1. L10 FePt (P4/mmm, no. 123), under +1.5% shear between [110] and [001]: DFT (LDA) magnetic moment 1.54 μB/atom [measured: unstrained FePt (P4/mmm): net moment = 1.7 μB/atom]
2. CsCl-type FeRh: DFT-PBEsol (remark: doubtful: a reported test of magnetic order or of stability may not show what is said of it) magnetic moment 2.11 μB/atom [measured: saturation moment per atom = 1.85 μB (CsCl-type, polycrystal, 52.0 at.% Rh; high-temperature ferromagnetic phase, extrapolated to 0 K, magnetization)]